Calculated properties

TlSmTe₂(0001) surface in No. 166, atoms: as cut
functional: r²SCAN+rVV10
remark: 4f levels left out
ionization energy (IE) calculated with a semilocal XC functional: 2.73 eV
electron affinity (semilocal DFT): 2.04 eV

Ir₃Si₂(302) surface in No. 62
functional: r2SCAN
remark: perhaps lowered by a distortion
surface energy σ: 1.83 J/m^2

DyPt₄In₄ in No. 194
functional: r2SCAN
crystallographic density D_x: 12.88 g/cm3
energy relative to the most stable decomposition products: -5 meV/atom
DOS at E_F: 0.36 per eV per atom

Nd₂ZnSi₃ in No. 191
functional: r2SCAN
G: 66 GPa
elastic modulus (E): 159 GPa

ThRu₂Ge₂ in No. 139
functional: r2SCAN
crystallographic density D_x: 10.55 g/cm3
energy relative to the most stable decomposition products: -66 meV/atom
atomization energy per atom: 5.99 eV per atom
DOS at E_F: 0.45 per eV per atom

BaPt in P63/mmc, (10-10) surface
functional: RPBE
RPBE adsorption energy of N: 0.86 eV

Ag₂HgSnS₄ in No. 31
functional: r²SCAN+rVV10
crystallographic density D_x: 5.67 g/cm3
energy relative to the most stable decomposition products: 17 meV/atom
atomization energy per atom: 3.15 eV per atom
experimental value: Ag2HgSnS4 (orthorhombic): density 5.774 g/cm³ (calculated from lattice parameters, X-ray)

Hg2CdTe2S in Cmc21
functional: r²SCAN+rVV10
E_f: -0.32 eV per atom

Ag2ZnSnTe4 in I-4, (101) surface
functional: r2SCAN
surface energy σ: 0.28 J/m^2

Ta7Mo5 in Cmmm, (130) surface
functional: r2SCAN
surface energy σ: 2.82 J/m^2

claudetite I (As₂O₃)
functional: r2SCAN
optical permittivity ε_opt: 3.82

SrIr₂O₆ in No. 162
functional: HSE06
calculated E_g (direct): 1.37 eV

BeCdSn2As4 in I-4
functional: r2SCAN
bulk modulus B: 61 GPa

Ag₈BiZn₁₆Ga₇S₃₂ in No. 121
functional: r²SCANh
calculated VBM–CBM gap: 2.11 eV

Fe₂Co₂Al₇ in No. 166
functional: r2SCAN
largest site-resolved magnetic moment: 2.06 Bohr magnetons
μ_0M: 0.00 T
magnitude of the spin polarization at the Fermi level: 0.00 %
E(lowest non-FM order) − E(FM): -17 meV per magnetic atom

Gd₃NiSi₂ in No. 62
functional: r2SCAN
magnetization M: 3.72 μ_B/atom
experimental value: net moment 3.6 μB/atom (by magnetisation measurements, on an annealed sample)

hexagonal BiPO₄ in No. 152
functional: HSE06
E_f: -1.98 eV per atom
experimental value: BiPO4 (monoclinic, P21/c): formation enthalpy -1173 kJ/mol

YAgSb₂(103) surface in No. 129
functional: r2SCAN
surface energy σ: 0.73 J/m^2

Sc₄Ti₃O₁₂ in No. 148
functional: r2SCAN
E_f: -3.54 eV per atom

BiGa₃Te₂(101) surface in No. 139
functional: RPBE
remark: perhaps lowered by a distortion
surface energy σ: 0.08 J/m^2

TiSi2O6 in C2/c
functional: the study of doping limits (r²SCAN, against HSE06's band edges)
n-type doping limit (E_CBM − E_F): -1.03 eV
p-type dopability limit above the valence band edge: 1.39 eV

LiCu₆Al₃ in No. 11
functional: r2SCAN
E_f: -0.19 eV per atom

AgRhS₂ in No. 11
functional: r2SCAN
E_f: -0.47 eV per atom

Li₂CdGeO₄(120) surface in No. 31
functional: r2SCAN
surface energy σ: 0.72 J/m^2